| Crystal | Symmetry | Case | experimental value | Functional | Remark | Result |
|---|---|---|---|---|---|---|
| CaPd2AsP3 | Imm2 | +2.4% biaxial strain in the (001) plane | - | r2SCAN | - | lattice constant a 5.586 Å; lattice constant b 7.235 Å; lattice constant c 7.098 Å; density 4.871 g/cm³; mean distance to the nearest neighbour 2.394 Å; shortest distance from Pd to its first shell of neighbours 2.369 Å |
| Cd3HgTe4 | R3m | +2.25% uniaxial strain along [1-100] | - | HSE06 | - | lattice constant a 4.710 Å; lattice constant c 45.22 Å; density 6.109 g/cm³; mean distance to the nearest neighbour 2.846 Å; shortest distance from Te to its first shell of neighbours 2.845 Å; longest distance from Te to its first shell of neighbours 2.860 Å |
| CsIF | I4/mmm | - | - | HSE06 | - | lattice constant a 4.461 Å; lattice constant c 21.32 Å; density 4.366 g/cm³; mean distance to the nearest neighbour 2.717 Å |
| ScZnIn | F-43m | - | - | r2SCAN | - | lattice constant a 6.343 Å; density 5.860 g/cm³; mean distance to the nearest neighbour 2.747 Å |
| Hf3Se4Te2 | C2/m | -3% biaxial strain in the (100) plane | - | r2SCAN+D3(BJ) | - | lattice constant a 15.15 Å; lattice constant b 3.716 Å; lattice constant c 8.881 Å; density 7.653 g/cm³; mean distance to the nearest neighbour 2.695 Å; shortest distance from Se to its first shell of neighbours 2.643 Å |
| InGa5Sb6 | R3 | +2% biaxial strain in the (0001) plane | - | r2SCAN | - | lattice constant a 7.721 Å; lattice constant c 21.48 Å; density 5.364 g/cm³; mean distance to the nearest neighbour 2.692 Å; shortest distance from In to its first shell of neighbours 2.814 Å; longest distance from In to its first shell of neighbours 2.837 Å |
| tantalum mononitride | Pm-3m | - | TaN (hexagonal): density = 14.36 g/cm³ (X-ray density) | r2SCAN | - | lattice constant a 4.230 Å; density 12.83 g/cm³; mean distance to the nearest neighbour 2.115 Å; mean distance from Ta to its 4 nearest neighbours 2.115 Å |
| MgCu2SiTe4 | I-42m | - | - | PBEsol | - | lattice constant a 6.107 Å; lattice constant c 11.69 Å; density 5.254 g/cm³; mean distance to the nearest neighbour 2.581 Å |
| Mo2WSe6 | Cm | at 1.5 GPa | - | HSE06+D3 | - | lattice constant a 5.632 Å; lattice constant b 9.755 Å; lattice constant c 6.630 Å; density 8.075 g/cm³; mean distance to the nearest neighbour 2.503 Å; shortest distance from Se to its first shell of neighbours 2.502 Å |
| aluminum orthovanadate | P2/c | - | - | r2SCAN | - | lattice constant a 4.346 Å; lattice constant b 5.354 Å; lattice constant c 4.693 Å; density 4.316 g/cm³; mean distance to the nearest neighbour 1.804 Å; β of the conventional cell 90.03 ° |
| CrAs2 | P63/mmc | - | - | r2SCAN | - | lattice constant a 3.365 Å; lattice constant c 10.52 Å; density 6.498 g/cm³; mean distance to the nearest neighbour 2.404 Å |
| Ga2PSb | R3m | +2.4% uniaxial strain along [0001] | - | r2SCAN | - | lattice constant a 4.080 Å; lattice constant c 20.64 Å; density 4.892 g/cm³; mean distance to the nearest neighbour 2.456 Å; shortest distance from Sb to its first shell of neighbours 2.579 Å; longest distance from Sb to its first shell of neighbours 2.695 Å |
| Sb2S2Te | R-3m | -1.5% biaxial strain in the (0001) plane | - | r2SCAN+D3(BJ) | - | lattice constant a 3.959 Å; lattice constant c 29.14 Å; density 5.481 g/cm³; mean distance to the nearest neighbour 2.759 Å; shortest distance from Sb to its first shell of neighbours 2.670 Å; longest distance from Sb to its first shell of neighbours 2.670 Å |
| Ga4AlP5 | Imm2 | - | - | r2SCAN | - | lattice constant a 3.860 Å; lattice constant b 19.30 Å; lattice constant c 5.456 Å; density 3.765 g/cm³; mean distance to the nearest neighbour 2.361 Å; mean distance from Ga to its 4 nearest neighbours 2.363 Å |
| VFeRhPt | Pmmm | +0.5% uniaxial strain along [001] | - | r2SCAN | doubtful | lattice constant a 3.689 Å; lattice constant b 3.806 Å; lattice constant c 3.902 Å; density 12.27 g/cm³; mean distance to the nearest neighbour 2.650 Å; shortest distance from Rh to its first shell of neighbours 2.650 Å |
| HfS2 | R-3m | - | HfS2 (hexagonal, P-3m1): density = 6.03 g/cm³ (theoretical density) | HSE06+D3 | - | lattice constant a 3.618 Å; lattice constant c 18.41 Å; density 5.791 g/cm³; mean distance to the nearest neighbour 2.533 Å; shortest distance from S to its first shell of neighbours 2.533 Å; longest distance from S to its first shell of neighbours 2.533 Å |
| LaTeSe2O | P4/nmm | - | - | PBEsol | - | lattice constant a 4.104 Å; lattice constant c 13.73 Å; density 6.327 g/cm³; mean distance to the nearest neighbour 2.558 Å |
| CdZn2Se3 | P3m1 | at 1.5 GPa | - | HSE06 | - | lattice constant a 4.090 Å; lattice constant c 10.11 Å; density 5.443 g/cm³; mean distance to the nearest neighbour 2.476 Å; shortest distance from Se to its first shell of neighbours 2.441 Å; longest distance from Se to its first shell of neighbours 2.623 Å |
| Mg2Sc2Au3Zn | P-4m2 | - | - | r2SCAN | - | lattice constant a 4.676 Å; lattice constant c 6.640 Å; density 9.092 g/cm³; mean distance to the nearest neighbour 2.865 Å |
| BaPH | R3m | - | - | r2SCAN | - | lattice constant a 4.921 Å; lattice constant c 10.65 Å; density 3.775 g/cm³; mean distance to the nearest neighbour 1.910 Å |
| ScAlN2 | P-4m2 | at 6 GPa | - | r2SCAN | - | lattice constant a 3.225 Å; lattice constant c 4.616 Å; density 3.458 g/cm³; mean distance to the nearest neighbour 1.947 Å; shortest distance from Sc to its first shell of neighbours 2.062 Å; longest distance from Sc to its first shell of neighbours 2.062 Å |
| Pt2Mo-type VNi2 | - | -0.8% biaxial strain in the (010) plane | VNi2 (Immm): a = 2.559, b = 3.549, c = 7.641 Å (diffraction, on the paper's own axes) | r2SCAN | - | lattice constant a 2.483 Å; lattice constant b 3.569 Å; lattice constant c 7.477 Å; density 8.438 g/cm³; mean distance to the nearest neighbour 2.477 Å; shortest distance from Ni to its first shell of neighbours 2.477 Å |
| MnP-type nickel monosilicide | - | - | a = 5.182, b = 3.334, c = 5.619 Å (powder X-ray diffraction, on the paper's own axes), density = 5.92 g/cm³ (orthorhombic, theoretical density) | r2SCAN | - | lattice constant a 5.136 Å; lattice constant b 3.323 Å; lattice constant c 5.579 Å; density 6.054 g/cm³; mean distance to the nearest neighbour 2.264 Å; shortest distance from Si to its first shell of neighbours 2.264 Å |
| LaHS2 | P21/m | - | - | r2SCAN | - | lattice constant a 5.568 Å; lattice constant b 4.489 Å; lattice constant c 7.575 Å; density 3.779 g/cm³; mean distance to the nearest neighbour 2.109 Å; β of the conventional cell 108.7 ° |
| SrCa4CdSe6 | C2/m | -1.2% biaxial strain in the (010) plane | - | r2SCAN | - | lattice constant a 7.183 Å; lattice constant b 12.81 Å; lattice constant c 7.179 Å; density 4.435 g/cm³; mean distance to the nearest neighbour 2.895 Å; shortest distance from Se to its first shell of neighbours 2.779 Å |
| Ta2VRh | P4/mmm | - | - | r2SCAN | - | lattice constant a 3.148 Å; lattice constant c 6.313 Å; density 13.69 g/cm³; mean distance to the nearest neighbour 2.713 Å |
| RbBrF | I4/mmm | - | - | HSE06 | - | lattice constant a 4.088 Å; lattice constant c 19.83 Å; density 3.696 g/cm³; mean distance to the nearest neighbour 2.542 Å; mean distance from Br to its 2 nearest neighbours 2.427 Å |
| CaLaRhPt | Amm2 | - | - | r2SCAN | - | lattice constant a 4.214 Å; lattice constant b 3.982 Å; lattice constant c 11.10 Å; density 8.508 g/cm³; mean distance to the nearest neighbour 2.876 Å; mean distance from Pt to its 9 nearest neighbours 2.985 Å |
| LaLu3O6 | Pmn21 | +1% biaxial strain in the (100) plane | - | r2SCAN | - | lattice constant a 3.281 Å; lattice constant b 6.025 Å; lattice constant c 13.29 Å; density 9.607 g/cm³; mean distance to the nearest neighbour 2.266 Å; shortest distance from O to its first shell of neighbours 2.165 Å |
| Mg3AlGaSe6 | R3m | - | - | r2SCAN+D3(BJ) | - | lattice constant a 3.976 Å; lattice constant c 58.01 Å; density 4.037 g/cm³; mean distance to the nearest neighbour 2.506 Å; shortest distance from Al to its first shell of neighbours 2.613 Å; longest distance from Al to its first shell of neighbours 2.667 Å |
| CBiO3 | R-3m | - | - | HSE06+D3 | - | lattice constant a 5.049 Å; lattice constant c 18.82 Å; density 6.450 g/cm³; mean distance to the nearest neighbour 1.530 Å |
| Ga3PAs2 | I-4m2 | - | - | r2SCAN | - | lattice constant a 3.957 Å; lattice constant c 16.76 Å; density 4.934 g/cm³; mean distance to the nearest neighbour 2.413 Å; shortest distance from Ga to its first shell of neighbours 2.386 Å; longest distance from Ga to its first shell of neighbours 2.441 Å |